Calculated properties

Task: estimate the r2SCAN+rVV10 result for Mg₂TiN₂ (P3̄m1, No. 164).
Answer: calculated bandgap 0.00 eV

Task: estimate the r2SCANh result for Li₁₆Tl₁₅Zn₁₆AuS₃₂ (P1, No. 1).
Answer: calculated bandgap 2.71 eV

Q: What does r2SCAN give for BeGa₂S₄ (I4̄, No. 82)?
A: The calculated bandgap is 3.25 eV.

Q: What does an optimally tuned hybrid with spin-orbit coupling give for Bi₂InNbO₇ (Imma, No. 74)?
A: The calculated bandgap is 2.87 eV.
When Bi2InNbO7 (Fd-3m) is measured, the optical gap is 2.7 eV (powder, diffuse reflectance).

Q: What does HSE06 give for LaAl₃O₆ (C2/c, No. 15)?
A: The calculated bandgap is 5.72 eV.

Q: What does HSE06 give for Ca7TeBr12 (R-3)?
A: The calculated bandgap is 4.95 eV.

Task: estimate the DD-RSH-CAM with spin-orbit coupling result for bismuthinite (Bi₂S₃) (Pnma, No. 62).
Answer: calculated bandgap 1.48 eV
When it is measured, the band gap is 1.3 eV (298 K).

Task: estimate the r2SCAN result for Ac2TlIn (Fm-3m).
Answer: calculated bandgap 0.00 eV

Task: estimate the HSE06 result for Ti₈NbV₁₅O₅₆ (R3, No. 146).
Answer: calculated bandgap 3.46 eV

Task: estimate the PBE0 result for MnSc₇W₁₂O₄₈ (P1, No. 1).
Answer: calculated bandgap 4.09 eV

Q: What does HSE06 give for monoclinic FeAsO₄ (P2₁/c, No. 14)?
A: The calculated bandgap is 4.12 eV.

Task: estimate the HSE06 result for La₇Ta₃W₄O₃₀ (R3, No. 146).
Answer: calculated bandgap 5.01 eV

Task: estimate the r2SCAN+rVV10 result for SrGe₃ (I4/mmm, No. 139).
Answer: calculated bandgap 0.00 eV
Experiment gives it a band gap of 0 eV (a metal, no gap).

Task: estimate the r2SCANh result for Bi8Ir7O29(BO3) (P1).
Answer: calculated bandgap 0.00 eV

Task: estimate the HSE06 result for enargite-type Cu₃PSe₄.
Answer: calculated bandgap 1.09 eV
In the lab, Cu3PSe4 (Pmn21) shows a band gap of 1.4 eV (powder, 295 K, diffuse reflectance).

Task: estimate the HSE06 result for (SF6)7(TeF6) (Im-3m).
Answer: calculated bandgap 7.13 eV

Task: estimate the r2SCAN result for VFe₃Si₂ (P3̄m1, No. 164).
Answer: calculated bandgap 0.00 eV

Q: What does HSE06 give for Ca₃V₂O₈ (C2/m, No. 12)?
A: The calculated bandgap is 5.09 eV.
Experiment gives Ca3V2O8 (R3c) an optical gap of 3.5 eV (fundamental absorption boundary, optical absorption).

Task: estimate the r2SCAN result for Sr₂NiRh₂ (Cmce, No. 64).
Answer: calculated bandgap 0.00 eV

Q: What does HSE06 give for BiAl₇V₂₄O₇₂ (P1̄, No. 2)?
A: The calculated bandgap is 3.42 eV.

Q: What does r2SCAN give for Sr₂₄Hf₅SnO₃₆ (P3̄, No. 147)?
A: The calculated bandgap is 4.29 eV.

Task: estimate the DD-r2SCANH result for Ca3Al2Si3O12 (Ia-3d).
Answer: calculated bandgap 8.98 eV

Task: estimate the HSE06 result for LiLaW₂O₈ (P1̄, No. 2).
Answer: calculated bandgap 5.02 eV

Task: estimate the r2SCAN result for ordered Hf₀.₂₅Zr₀.₇₅ (P6/mmm, No. 191).
Answer: calculated bandgap 0.00 eV

Q: What does r2SCAN give for Cr₃Al (Pm3̄n, No. 223)?
A: The calculated bandgap is 0.00 eV.

Task: estimate the r2SCAN result for Fe3Pd (Fm-3m).
Answer: calculated bandgap 0.00 eV

Task: estimate the QSGW result for HfSe₂S (P2₁/m, No. 11).
Answer: calculated bandgap 1.28 eV

Q: What does r2SCAN give for KN3O4 (P21/c)?
A: The calculated bandgap is 3.36 eV.

Task: estimate the HSE06 result for Ag₂MgSiS₄ (Pc, No. 7).
Answer: calculated bandgap 3.15 eV

Q: What does HSE06 give for SrGeTeO₆ (P312, No. 149)?
A: The calculated bandgap is 5.13 eV.

Q: What does HSE06 give for ScAsTe (Pnma)?
A: The calculated bandgap is 0.51 eV.

Q: What does HSE06 give for NaNbO3 (Pmc21)?
A: The calculated bandgap is 3.84 eV.
Experimentally, it has an optical gap of 3.52 eV (at an unstated temperature, from a diffuse-reflectance Tauc plot, on a powder).